Task: estimate the r2SCAN0 result for hexagonal Sc3In [P6_3/mmc].
Answer: m_spin(Sc) 0.46 Bohr magnetons
In experiments on Sc3In (P63/mmc), the ordered moment is 0.066 μB (for Sc, magnetisation).

Q: What does r2SCAN0 give for Rb3Ti3O(PO4)3(P2O7) [Pca2_1] (on the r2SCAN structure)?
A: The calculated E_gap is 5.4 eV.
Experiment gives it a band gap of 3.54 eV (orthorhombic, UV-Vis diffuse reflectance).

Q: What does PBEsol give for orthorhombic yttrium orthoferrite?
A: The average volume per atom is 11 A^3/atom.
Measurements on it find a volume of 11.19 Å³/atom (diffraction).

Q: What does optB88-vdW give for TmAu2 [I4/mmm]?
A: The E_form is -1.0 eV atom⁻¹.

Task: estimate the BLYP result for CdI2-type germanium diiodide (remark: it relaxed far from the starting structure).
Answer: calculated E_gap 2.1 eV
In experiments on GeI2 (P-3m1), the band gap is 2.59 eV (optical measurement).

Q: What does PBEsol, Reuss's bound at 300 K, on the crystal relaxed again in that give for chalcopyrite ZnSnP2 [I-42d]?
A: The bulk modulus B is 71 GPa.
When it is measured, the bulk modulus is 69.4 GPa (chalcopyrite, 298 K).

Q: What does vdW-DF-cx give for LiBa4Ga5Se12 [P-42_1c]?
A: The lattice parameter a is 13.591 Å and the c-axis length is 6.503 Å.
Measurements on it find a = 13.591, c = 6.515 Å (93 K, diffraction).

Q: What does HSEsol give for cotunnite-type stannous chloride [Pnma]?
A: The average volume per atom is 26 A^3/atom.
Experimentally, SnCl2 (Pnma) has a volume of 26.49 Å³/atom (diffraction).

Q: What does r2SCAN0 give for cubic Cs2KMnF6 (remark: in the listed cell's axes, as a mean over any domains of the calculated I4/mmm structure)?
A: The elastic modulus C11 is 74.9 GPa, the elastic modulus C12 is 22.8 GPa, the elastic modulus C13 is 22.8 GPa, the elastic modulus C33 is 74.9 GPa, the elastic modulus C44 is 16.0 GPa and the elastic modulus C66 is 16.0 GPa.

Task: estimate the r2SCAN+D4 result for CeIn3 [Pm-3m].
Answer: lattice parameter a 4.678 Å
Experimentally, it has a = 4.687 Å.

Q: What does PBE0 give for beta-gallium(III) selenide [Cc]?
A: The calculated direct gap E_g^dir is 2.75 eV.
In the lab, it shows a band gap of 1.98 eV (β, 300 K, electrical).

Task: estimate the optB86b-vdW result for hcp cobalt.
Answer: m_spin(Co) 1.65 Bohr magnetons
Experimentally, it has an ordered moment of 1.71 μB (powder, for Co).